{"formula": "NaCl-type SrO", "xc": "optB88-vdW", "volume [Å³/atom]": 17.3, "observed": "volume = 14.99 Å³/atom (diffraction)"}
{"formula": "Cu2AgIn4", "sg": "R-3m, #166", "xc": "BEEF-vdW", "volume [Å³/atom]": 22.6}
{"formula": "In2Al3PAs4", "sg": "Imm2, #44", "xc": "WC", "volume [Å³/atom]": 24.8}
{"formula": "Cs6OSe2", "sg": "P-3m1", "xc": "HSE06", "volume [Å³/atom]": 39.3}